{"formula": "Hf3 O8 V1", "sg": "Cm", "xc": "DFT (PBE)", "theoretical energy band gap [eV]": 0.70}
{"formula": "Ir1 O4 W1", "sg": "Cmmm", "case": "(100) surface plane, 6.6 Å slab", "xc": "r2SCAN meta-GGA", "theoretical energy band gap [eV]": 0.00}
{"formula": "orthorhombic InS", "xc": "HSE06@PBE", "theoretical energy band gap [eV]": 1.53, "measured": "band gap 2.11 eV (orthorhombic, single crystal, 10 K, optical absorption)"}
{"formula": "N2 O1 Ti2 Zr1", "sg": "I4mm", "case": "(110) surface plane, 4.4 Å slab", "xc": "DFT (PBE)", "theoretical energy band gap [eV]": 0.00}
{"formula": "C1 Nb1", "case": "slab cut parallel to the (001) plane, t ≈ 9 Å, outermost Nb atoms replaced with Zr", "xc": "PW91", "theoretical energy band gap [eV]": 0.00}
{"formula": "low quartz (SiO2)", "xc": "HSE06@PBE", "theoretical energy band gap [eV]": 7.80, "measured": "band gap 8.9 eV (α-quartz)"}
{"formula": "LiLaTiO4", "sg": "P4/nmm", "case": "(100) surface, 9.4 Å film", "xc": "DFT (PBE)", "theoretical energy band gap [eV]": 2.28}
{"formula": "Mg1 O4 Zn3", "sg": "Amm2", "xc": "HSE06@PBE", "theoretical energy band gap [eV]": 2.99, "measured": "Mg1 O4 Zn3 (alloy, P63mc): band gap 3.83 eV (film, optical absorption)"}
{"formula": "Lu2 Pb1 Pd2", "sg": "P4/mbm", "case": "(100) surface plane, 3.8 Å slab", "xc": "r2SCAN meta-GGA", "theoretical energy band gap [eV]": 0.00}
{"formula": "ZnTe", "sg": "F-43m", "case": "(110) surface, 13.1 Å film", "xc": "HSE06@PBE", "theoretical energy band gap [eV]": 2.44, "measured": "bulk ZnTe (F-43m): band gap 2.26 eV (bulk)"}
{"formula": "Al1 Co2 Ir1 Ti2", "sg": "Amm2", "xc": "DFT (PBEsol)", "theoretical energy band gap [eV]": 0.00}
{"formula": "Mo1 Se1 Te1", "sg": "P63mc", "xc": "HSEsol", "theoretical energy band gap [eV]": 0.95}